Simulation summary

Compound	Symmetry	Case	Theory	Remark	Result	experiment
Ca2ScO3Cl	P4/nmm	-	GGA-PBEsol	-	lowest q = 0 optical phonon frequency ν_opt (minus sign if imaginary) -118.1 cm^-1; average high-frequency dielectric constant 3.999; directionally averaged long-wavelength refractive index 2.000; refractive index difference n_e − n_o -0.003	-
Na2Pd3	#71	-	HISS	-	atomic volume 20.7 A^3/atom	-
ordered In0.5Al0.5P0.25Sb0.75	#160	-	r²SCAN	-	atomic volume 29.8 A^3/atom	-
AgAuN4Te2	#2	-	r²SCAN+D3(BJ)	without LO-TO splitting	highest phonon wavenumber at q = 0 (without LO–TO splitting) 2399 cm^-1	-
Ti4ZnInN2	#187	-	SOGGA	-	density of states N(E) averaged over approximately E_F ± 0.2 eV 0.467 states/eV per atom	-
LaPtGe2Al	#107	-	GGA-PBEsol	-	formation energy per atom -0.83 eV atom⁻¹	-
ScTaAu8	#83	-	r²SCAN	-	atomic volume 17.5 A^3/atom	-
Ba2AgAs	#160	-	GGA-PBEsol	without LO-TO splitting	highest phonon wavenumber at q = 0 (without LO–TO splitting) 134 cm^-1	-
K4TeSe	P4/mmm	-	r²SCAN	without LO-TO splitting	highest phonon wavenumber at q = 0 (without LO–TO splitting) 146 cm^-1	-
Rb2SiP2	#72	-	GGA-PBEsol	-	speed of sound (shear waves, polycrystal) 1.979 km s⁻¹; elastic Debye temperature θ_D 213.8 K	-
ordered MgS0.5Te0.5	#156	at 4 GPa	WC	-	theoretical smallest direct gap 1.592 eV	-
La3Y3Zn3AlSn2	Imm2	-	TM	-	density of states N(E) averaged over approximately E_F ± 0.4 eV 0.639 states/eV per atom	-
ordered In0.4Ga0.2Al0.4N	#119	-	r²SCAN	-	formation energy per atom -0.75 eV atom⁻¹	-
Ba2LaZrO6	#12	-1.6% uniaxial strain along [010]	GGA-PBEsol	-	atomic volume 16.3 A^3/atom	-
MgNi2In	#194	-	GGA-PBEsol	-	elastic Debye temperature θ_D 349.7 K	-
Au2O3	#43	-	r²SCAN	-	polycrystalline shear modulus in the Voigt-Reuss-Hill approximation 44.68 GPa; Hill Young's modulus E_H 117.1 GPa; Poisson's ratio from the Hill-averaged bulk and shear moduli 0.311; longitudinal sound velocity v_l (polycrystalline) 3.837 km s⁻¹; speed of sound (shear waves, polycrystal) 2.011 km s⁻¹; elastic Debye temperature θ_D 282.8 K	-
BaCoS2O8	C2/m	-	GGA-PBEsol	doubtful: the cells may differ in a second way, such as a distortion that only some of them made, so their differences needn't come from the stated change	theoretical bandgap 0.17 eV	-
MgRh2NiC	#123	-	SCAN+rVV10	-	formation energy per atom -0.27 eV atom⁻¹	-
MgIn2HfO6	#146	-	r²SCAN	doubtful	directional harmonic mean hole mass ⟨1/m_h*⟩⁻¹ 2.610 m0	-
ordered Ga0.75Al0.25As0.25Sb0.75	#156	-	r²SCAN	-	length of lattice vector a 4.253 angstrom; unit cell dimension c 14.04 angstrom; theoretical density 5.107 g/cc; average distance from each atom to its closest neighbor 2.583 angstrom; distance from arsenic to the closest atom in its first coordination shell 2.474 angstrom; first-shell As bond distance (max.) 2.567 angstrom	-
SrNi2Si2	#139	-3.6% biaxial strain in the (001) plane	HSE12s	-	density of states N(E) averaged over approximately E_F ± 0.2 eV 0.426 states/eV per atom; energy relative to the unstrained structure 22.96 meV atom⁻¹; average in-plane normal stress (+ tensile, − compressive) -5.223 GPa	-
NiAs-type MgTe	-	-	r²SCAN	-	atomic volume 26.3 A^3/atom	MgTe (P63mc): volume 32.42 Å³/atom (diffraction)
Sr2HfS4	#139	-	AM05	-	lowest q = 0 optical phonon frequency ν_opt (minus sign if imaginary) -66.24 cm^-1	-
CaMg2CdO4	#65	-	GGA-PBEsol	-	CBM effective mass 0.29 m0	-
Ru3IrNi2	P3m1	-	r²SCAN	-	atomic volume 12.8 A^3/atom	-
Ga2GeSb2Te7	#164	on the lattice of Sc2GeSb2Te7	rVV10	doubtful	density of states N(E) averaged over approximately E_F ± 0.4 eV 0.398 states/eV per atom	-
VZrCN	#109	-	HSE	-	density of states N(E) averaged over approximately E_F ± 0.2 eV 0.431 states/eV per atom	-
MgPt2In	#123	-	PET-OMat-S (machine-learned potential)	-	bulk modulus K 134 GPa	-
ZrPtCuAl	#216	-	DFT-LDA	-	atomic volume 15.3 A^3/atom	-
CaMg2Cu2	#139	-	LDA+SOC	-	theoretical bandgap 0.00 eV	-
Ta3AlC2	P63/mmc	-	PET-OMAD-S (machine-learned potential)	-	lowest q = 0 optical phonon frequency ν_opt (minus sign if imaginary) 48.20 cm^-1	-
CoZnSi	P21/m	on the lattice of CoAlSi	GGA-PBEsol	without LO-TO splitting	highest phonon wavenumber at q = 0 (without LO–TO splitting) 446 cm^-1	-